{"compound": "CdI2-type SiS2", "space_group": "P-3m1", "system": "at 3 GPa", "method": "LDA", "volume [Å³ per atom]": 16, "experimental value": "SiS2 (I-42d) at ambient pressure: volume 21.34 Å³/atom (diffraction)"}
{"compound": "Ba₂KSbO", "space_group": "P4/mmm, no. 123", "method": "PBEsol", "remark": "without LO-TO splitting", "highest zone-center phonon frequency [cm⁻¹]": 286}